First-principles data

According to HSE06 hybrid DFT, Ca-site La (La_Ca) (site 2 of 2) in Ca3As2P (P-62m, No. 189) (1/18 substitution) has a calculated E_gap (HOMO-LUMO) of 0.000 eV.
At the vdW-DF-cx level, Zn5Sc2Lu4Si (Cm, No. 8) shows a mean density of states in a window of roughly ±0.4 eV centred on EF of 0.691 states/eV per atom.
At the r2SCAN meta-GGA level, Sc-site Nb (Nb_Sc) (8-fold site) in Sc5Ge3 (P63/mcm, No. 193) (Nb doping level: 5%) shows a mean density of states in a window of roughly ±0.4 eV centred on EF of 0.615 states/eV per atom.
According to PET-OMAD-S (machine-learned potential), LaRu2SiAs (I4mm) has an enthalpy of formation of -0.85 eV atom⁻¹.
At the DFT (PBEsol) level, Y-site Lu (Lu_Y) in In8CoY2 (Cmmm, No. 65) (1/6 substitution) shows a mean density of states in a window of roughly ±0.4 eV centred on EF of 0.407 states/eV per atom.
According to SG4, In-site Ge (Ge_In) (site 1 of 5) in AlIn5P4Sb2 (P1, No. 1) (1/20 substitution) (remark: doubtful: it includes the strain energy of another functional's geometry) has a substitution energy of 0.38 eV.
According to PBEsol+DMFT, AgTiZr (P4/nmm, No. 129) has a largest long-lived d-shell local moment in the paramagnetic state of 0.188 μB, a largest instantaneous d-electron local moment of 1.662 μB and an effective mass enhancement of 1.120.
At the AM05 level, Co-site Pt (Pt_Co) in NiCoZr2Sb2 (Fdd2, No. 43) (1/4 substitution) shows a mean density of states in a window of roughly ±0.4 eV centred on EF of 0.546 states/eV per atom.
According to HSE06 hybrid DFT, a neutral Ti vacancy (V_Ti) in Pt2Mo5Ti (P-4m2, No. 115) (relative to the pure elements, supercell of 32 atoms) (remark: doubtful: it includes the strain energy of another functional's geometry) has a formation energy E_f of 3.74 eV.
At the optB88-vdW level, In2ScYN4 (C2/m, No. 12) (remark: doubtful: it includes the strain energy of another functional's geometry) shows an enthalpy of formation of -0.94 eV atom⁻¹.
According to r2SCAN meta-GGA, a neutral Ru-on-Ti antisite (site 1 of 3) in Ti5TaRu6 (Immm) (24-atom cell) has a mean density of states in a window of roughly ±0.4 eV centred on EF of 0.515 states/eV per atom.
At the r2SCAN meta-GGA level, Cd substituting for Al in fluorite-type PtAl2 (Fm-3m) (1 in 16) shows a substitution energy of 1.41 eV.
According to DFT (PBEsol), Cu3NiCoPt (Cm, No. 8) has a magnetization M of 0.32 μB/atom.
According to HISS+SOC, the Pt2HfMgSr(100) surface (I-4m2, No. 119) (thickness t = 6.5 Å) has an E_vac − EF of 3.49 eV.
At the HISS level, the Cu4YP2(001) surface (P42/mnm, No. 136) (thickness t = 3.7 Å) (remark: doubtful: it includes the strain energy of another functional's geometry) shows a surface formation energy of 1.28 J/m^2.
At the optB86b-vdW level, the (100) surface of SrCuPtGe2 (I-4m2) (12.9 Å film) (remark: doubtful: it includes the strain energy of another functional's geometry) shows a surface formation energy of 1.05 J/m^2.
At the DFT-LDA level, a neutral Zr vacancy (V_Zr) in ZrS2I2 (C2/m, No. 12) (30-atom simulation cell) (remark: doubtful: the moment doesn't fit the electron count, so bands are partly filled on this k-mesh) shows a M_tot per cell of 1.434 μB and a maximum site-projected spin moment of 0.403 μB.
At the DFT-LDA level, Sn4Sb3AsS2Te8 (Cm, No. 8) (remark: doubtful: it includes the strain energy of another functional's geometry) shows an enthalpy of formation of -0.23 eV atom⁻¹.
At the DFT (PBEsol) level, the (100) surface of In2GaAlTe4 (I-42m) (16.6 Å film) shows a surface formation energy of 0.21 J/m^2.
At the r2SCAN meta-GGA level, a (110) film of Zr3Te (about 10 Å thick, with S for the outermost Te) shows a mean density of states in a window of roughly ±0.2 eV centred on EF of 1.137 states/eV per atom.
According to PET-OMat-S+D3(BJ) (machine-learned potential), P substituting for Te in WMo3Se6Te2 (P-6m2) (1 in 6) has a substitution energy of -0.07 eV.
According to DFT (PBEsol), a neutral In vacancy (next to 4 In and 8 Sn) in In3Sn5 (Pmmm) (32-atom cell) has a mean density of states in a window of roughly ±0.4 eV centred on EF of 0.519 states/eV per atom.
According to r2SCAN meta-GGA, Zr-site Nb (Nb_Zr) (site 3 of 3) in Ti3Zr5N8 (P4/mmm, No. 123) (Nb doping level: 10%) has a mean density of states in a window of roughly ±0.4 eV centred on EF of 0.397 states/eV per atom.
According to SevenNet-l3i5 (machine-learned potential), the NbTa2Sc3C6(010) surface (C2/m, No. 12) (thickness t = 9.5 Å) has a surface formation energy of 2.67 J/m^2.
At the r2SCAN+SOC level, Ta2Ti3C4 (C2/m, No. 12) shows a mean density of states in a window of roughly ±0.4 eV centred on EF of 0.309 states/eV per atom.
At the DFT (PBEsol) level, a neutral Pb-on-Br antisite defect (Pb_Br) (next to 3 Pb) in a sheet of Pb2CaBr6 (27-atom simulation cell) shows a calculated largest energy gap near the Fermi level of 1.275 eV and a calculated E_gap (HOMO-LUMO) of 0.531 eV.
According to PET-OMat-S (machine-learned potential), a neutral C vacancy (V_C) (next to 2 Fe) in FeY2C2 (C2/m, No. 12) (relative to the pure elements, supercell of 30 atoms) has a formation energy E_f of 1.44 eV.
At the r2SCAN+rVV10 level, In-site Cd (Cd_In) (site 4 of 4) in In2BAs3 (P3m1, No. 156) (1/16 substitution) (remark: doubtful: the moment doesn't fit the electron count, so bands are partly filled on this k-mesh) shows a calculated E_gap (HOMO-LUMO) of 0.000 eV.
At the DFT (PBEsol) level, In-site Al (Al_In) (12-fold site) in In5AgY (P4/mmm, No. 123) (Al doping level: 5%) shows a mean density of states in a window of roughly ±0.4 eV centred on EF of 0.419 states/eV per atom.
At the SCAN level, CsKH2Br4 (I422) shows a mixing energy relative to KHBr2 and CsHBr2 in the I4/mcm structure of 16.88 meV per atom.
According to r2SCAN meta-GGA, Nb-site Mn (Mn_Nb) in fergusonite NbYO4 (C2/c, No. 15) (1/4 substitution) has a calculated largest energy gap near the Fermi level of 1.832 eV and a calculated E_gap (HOMO-LUMO) of 1.832 eV. In the lab, undoped NbYO4 (monoclinic fergusonite, C2/c) shows a band gap of 4.55 eV (powder, UV-vis diffuse reflectance).
According to MS-PBEl, the Hf2Te3(11-20) surface (R-3, No. 148) (thickness t = 10.3 Å) (remark: doubtful: it includes the strain energy of another functional's geometry) has a surface formation energy of 0.49 J/m^2.